| compound | space group | case | functional | remark | result | observed |
|---|---|---|---|---|---|---|
| GeSn2Si | Cm | - | GGA-PBEsol | - | density of states within about 0.4 eV of the Fermi level 0.124 states/eV per atom; highest zone-centre vibration of the computed cell 353.5 cm⁻¹; energy of mixing from GeSi3 and GeSn3 in the Cmme structure 68.18 meV/atom | - |
| ZrTaAlC | P-6m2 | - | r²SCAN | - | resistivity from phonons at 300 K (in the basal plane) 34.56 μΩ cm; resistivity from phonons at 300 K (along c) 55.34 μΩ cm; electron-phonon coupling constant λ 0.521; electrons' mean free path at 300 K 5.452 nm | - |
| NaCuGaBO4 | I-4 | - | r²SCAN | - | lowest optical phonon at the zone centre (negative if imaginary) 70.15 cm⁻¹ | - |
| AlZn3 | R-3m | -3% biaxial strain in the (0001) plane | r²SCAN | - | lowest optical phonon at the zone centre (negative if imaginary) 101.4 cm⁻¹ | - |
| Al4N2PAs | I-42m | - | HSE | - | formation energy -0.72 eV per atom | - |
| BiSb3Te6 | Pm | - | LDA | - | volume 31.4 Å³ per atom | - |
| Ti2PdAg | Fm-3m | - | BEEF-vdW | - | volume 17.2 Å³ per atom | - |
| ScCa2BiO6 | R3 | - | r²SCAN | - | computed band gap 2.82 eV | - |
| Sc2SnC | R-3m | - | MS-PBEl | - | formation energy -0.74 eV per atom | - |
| SrPbF6 | R-3 | - | r²SCAN | - | lowest optical phonon at the zone centre (negative if imaginary) 69.19 cm⁻¹; mean electronic relative permittivity 2.035; long-wavelength refractive index (mean over directions) 1.427; birefringence (extraordinary less ordinary index) 0.012 | - |
| IrPt2Sn | P4/mmm | - | GGA-PBEsol | - | density of states within about 0.2 eV of the Fermi level 0.547 states/eV per atom; mean Fermi velocity 3.402 10⁵ m/s; shear modulus (Hill average) 101.0 GPa; Young's modulus (Hill average) 267.0 GPa; elastic constant C11 362.3 GPa; elastic constant C12 204.2 GPa | - |
| ZnYSn2 | P4/mmm | - | LDA | - | density of states within about 0.2 eV of the Fermi level 0.440 states/eV per atom; mean Fermi velocity 7.033 10⁵ m/s | - |
| ZrPd2Au | I4/mmm | at 20 GPa | GGA-PBEsol | - | lowest optical phonon at the zone centre (negative if imaginary) 150.0 cm⁻¹ | - |
| YLiAu4 | R3m | - | GGA-PBEsol | - | volume 17.7 Å³ per atom | - |
| MgHg3Se4 | P-43m | - | GW (G₀W₀@r2SCAN) | - | computed smallest direct gap 0.628 eV | - |
| Ta2NbCN2 | Ama2 | - | HISS+SOC | - | volume 11.4 Å³ per atom | - |
| LiIrIn2 | Fm-3m | - | PET-OMAD-S (machine-learned potential) | - | volume 16.7 Å³ per atom | volume = 16.88 Å³/atom (diffraction) |
| Sr2ZnO3 | Immm | - | r2SCAN+D3(BJ) | - | lowest optical phonon at the zone centre (negative if imaginary) -200.4 cm⁻¹; mean electronic relative permittivity 4.064; long-wavelength refractive index (mean over directions) 2.016 | - |
| CdZnGe2Bi4 | I-4 | -1.5% biaxial strain in the (001) plane | HSE | - | computed band gap 0.00 eV | - |
| Cs4RbCuO2Te | P4/mmm | +1.12% shear strain between [110] and [001] | GGA-PBEsol | - | energy relative to the unstrained cell 0.068 meV/atom; shear stress 0.055 GPa | - |
| Cd4S2SeTe | R3m | +1.5% uniaxial strain along [1-100], other dimensions held | r²SCAN | - | mean distance to the nearest neighbour 2.615 Å; shortest distance from Cd to its first shell of neighbours 2.543 Å; longest distance from Cd to its first shell of neighbours 2.836 Å | - |
| Ra2ZnSeO6 | Fm-3m | - | GGA-PBEsol | - | lowest optical phonon at the zone centre (negative if imaginary) 97.53 cm⁻¹ | - |
| ScAlO3 | P21/m | +1.5% biaxial strain in the (100) plane | r²SCAN | without LO-TO splitting | highest zone-center phonon 801 cm⁻¹ | - |
| Cd2PCl2 | C2/m | - | DD-RSH-CAM+SOC | - | computed band gap 3.25 eV | - |
| BeCu2GeSe4 | I-42m | - | r2SCAN+rVV10 | - | volume 20.0 Å³ per atom | - |
| CaBi2S4 | R-3m | - | PBEsol+D3 | - | electron effective mass 0.23 electron masses | - |
| rock-salt ZrN | Fm-3m | -0.8% biaxial strain in the (111) plane | AM05 | - | volume 11.7 Å³ per atom | unstrained ZrN (Fm-3m): volume = 11.99 Å³/atom (diffraction) |
| NaScOsH6 | F-43m | - | DD-RSH-CAM | - | computed smallest direct gap 4.805 eV | - |
| La2FeZnO6 | R-3 | - | MACE-MPA-0 (machine-learned potential) | - | lowest optical phonon at the zone centre (negative if imaginary) 26.56 cm⁻¹ | - |
| 3R-MoSe2 | - | +1.5% uniaxial strain along [11-20] | B1WC | - | computed smallest direct gap 2.190 eV | unstrained MoSe2 (P63/mmc): smallest direct gap = 1.42 eV (bulk) |
| SrCaP | P2/m | - | LDA | - | density of states within about 0.4 eV of the Fermi level 0.549 states/eV per atom | - |
| Ta2MoSe4Te2 | P3m1 | - | rVV10 | without LO-TO splitting | highest zone-center phonon 274 cm⁻¹ | - |